Calculated properties

With r2SCAN+rVV10, we obtain for RbLaS2 (R-3m, no. 166) a volume of 30 Å³/atom. In experiments on it, the volume is 30.54 Å³/atom (293 K, diffraction).
Calculations on Se4IBr (P1) with rev-vdW-DF2 yield a volume of 29 Å³/atom.